compound; space group; case; measured; method; atomic volume [Å3/atom]
LiCs2AsI6; P4/mmm, No. 123; -; -; DFT (PBE); 43.2
Cu2Be; Fd-3m, No. 227; -; -; DFT (PBEsol); 11.7
CuCo2; I4/mcm, No. 140; -; -; DFT (PBEsol); 11.3
InSc6N7; R-3m, No. 166; -3% equibiaxial strain in (0001); -; DFT (PBEsol); 10.9
rock-salt BaS; Fm-3m; +1% uniaxial strain along [001]; unstrained BaS (Fm-3m): volume 32.58 Å³/atom (diffraction); DFT (PBEsol); 32.1
bct tin; I4/mmm, No. 139; -; volume 29.51 Å³/atom (diffraction); DFT (LDA); 26.2
SnZrHfS6; P3m1, No. 156; -2% equibiaxial strain in (0001); -; PBE+D3(BJ); 21.2
TaC; P63/mmc; started as wurtzite; TaC (Fm-3m): volume 11.04 Å³/atom (diffraction); PET-OMat-S (machine-learned potential); 13.2
HfZr2SiO8; C222; -; -; DFT (r2SCAN); 12.6
In3NPSb; P3m1, No. 156; -; -; PET-MAD-S 1.6 (machine-learned potential); 24.6
Ti2NbHfO8; Pmmm, No. 47; P = 16 GPa; -; MACE-MPA-0 (machine-learned potential); 10.9
Al2YSi2; P-3m1, No. 164; -; volume 20.06 Å³/atom (diffraction); PET-OMat-S (machine-learned potential); 20.1
Zr2LaNaO6; Imm2, No. 44; -; -; DFT (PBEsol); 13.3
SnGe4O5; I4/mmm; -; -; DFT (PBE); 18.2
Fe4V8Y; Fmmm, No. 69; -; -; DFT (PBE); 13.8
NbHf2Sc; Pmm2, No. 25; -0.75% equibiaxial strain in (001); -; DFT (PBE); 21.4